Computed values

r2SCAN+rVV10 run on orthorhombic InMgSbTe (I212121) finished: rigidity modulus = 16 GPa, tensile modulus = 42 GPa
r2SCAN+rVV10 run on K5As4 (P21) finished: net magnetization = 0.00 Bohr magnetons per atom
GGA-PBEsol run on hexagonal Fe3Ge2Sn (P6/mmm) finished: calculated density = 8.19 g/cc, Fermi-level density of states = 0.87 per eV per atom
r2SCAN meta-GGA run on monoclinic Cu3Mn2O4Se3Sr3 (Pm) finished: cell volume per atom = 16.5 Å³/atom
r2SCAN+rVV10 run on cubic CuPdSc2 (Fm-3m) finished: calculated density = 6.24 g/cc, energy relative to competing phases = 5 meV/atom, cohesive energy of the solid = 4.82 eV atom⁻¹, Fermi-level density of states = 0.67 per eV per atom
r2SCAN+rVV10 run on trigonal Ac2AsKTe2 (P-3m1) finished: calculated density = 6.02 g/cc, energy relative to competing phases = 17 meV/atom, cohesive energy of the solid = 4.52 eV atom⁻¹
r2SCAN meta-GGA run on triclinic Fe3Ga2Mn4 (001) surface (P-1) finished: surface energy γ = 1.83 J m⁻²
r2SCAN meta-GGA run on orthorhombic BaCGe (Immm) finished: ΔHf = -0.50 eV atom⁻¹
r2SCAN meta-GGA run on orthorhombic NbO4Rb3 (Pnma) finished: rigidity modulus = 8 GPa, tensile modulus = 23 GPa
two-component LDA run on cubic perovskite BaFeO3 finished: lifetime of delocalized positrons in the perfect lattice = 130 ps
r2SCAN meta-GGA run on Rh4Pd2Be5 (I4/mmm) finished: calculated density = 9.15 g/cc, energy relative to competing phases = 21 meV/atom, cohesive energy of the solid = 5.04 eV atom⁻¹, Fermi-level density of states = 0.46 per eV per atom
r2SCAN+rVV10 run on cubic copper selenophosphate (Cu3PSe4) (P-43m) finished: cell volume per atom = 20.2 Å³/atom [lab value: Cu3PSe4 (Pmn21): volume = 20.39 Å³/atom (diffraction)]
GGA-PBEsol run on hexagonal AlCu6Ga2 (P-62m) finished: ΔHf = -0.12 eV atom⁻¹
r2SCAN meta-GGA run on Ca2Sc2O5 (Pnma) finished: separation between the STH level and the top of the valence band = 1.40 eV, stabilisation energy of the self-trapped hole relative to the delocalised hole = 0.43 eV
r2SCAN+rVV10 run on trigonal diindium trioxide (In2O3) (P-3) finished: net magnetization = 0.00 Bohr magnetons per atom
HSE06 hybrid DFT run on monoclinic ordered Ga1.5Al0.5O3 (Cm) finished: calculated Eg (direct) = 4.65 eV, calculated E_gap with SO coupling = 4.61 eV, calculated density = 5.41 g/cc, energy relative to competing phases = 5 meV/atom [lab value: Ga1.5Al0.5O3 (alloy, monoclinic beta, C2/m): band gap = 5.15 eV (film, XPS energy loss onset)]
r2SCAN meta-GGA run on tetragonal AlBe2LiTe4 (I-42m) finished: bulk modulus K = 45 GPa
HSE06 hybrid DFT run on cubic CaK2O6Os (Fm-3m) finished: calculated electronic band gap = 2.06 eV
r2SCAN meta-GGA run on monoclinic Ga2S3 (Cc) finished: net magnetization = 0.00 Bohr magnetons per atom
r2SCAN meta-GGA run on rock-salt MnN (Fm-3m), (211) surface finished: surface energy γ = 1.96 J m⁻²
HSE06 hybrid DFT run on hexagonal Mg3SSe2 (P63/mmc) finished: cell volume per atom = 19.5 Å³/atom
HSE06 hybrid DFT run on Al6TcSi16SeO48 (P1) finished: calculated electronic band gap = 3.04 eV
r2SCAN meta-GGA run on cubic Co3Fe5 (100) surface (Im-3m) finished: surface energy γ = 2.92 J m⁻²
r2SCAN meta-GGA run on La3TaSeS6 (P63) finished: cell volume per atom = 25.9 Å³/atom
r2SCAN meta-GGA run on NaNbO3 (Pnma) finished: net magnetization = 0.00 Bohr magnetons per atom
optB86b-vdW run on AlSCl (P-3m1) finished: cell volume per atom = 23.4 Å³/atom
r2SCAN+rVV10 run on Pt2ZnAl (I4/mmm), (111) surface finished: workfunction = 4.69 eV
r2SCAN+rVV10 run on rhombohedral ordered Mg0.25Zn0.75O (R3m) finished: calculated density = 5.03 g/cc, cohesive energy of the solid = 4.23 eV atom⁻¹
HSE06 hybrid DFT run on monoclinic I4MgPb (P2/m) finished: calculated Eg (direct) = 3.72 eV
r2SCAN+rVV10 run on monoclinic H2K2SSe (Pm) finished: calculated electronic band gap = 3.52 eV
r2SCAN meta-GGA run on Mg38HgS39 (P4), (001) surface finished: surface energy γ = 0.52 J m⁻²
r2SCAN meta-GGA run on Ta2B (P-3m1) finished: ΔHf = -0.43 eV atom⁻¹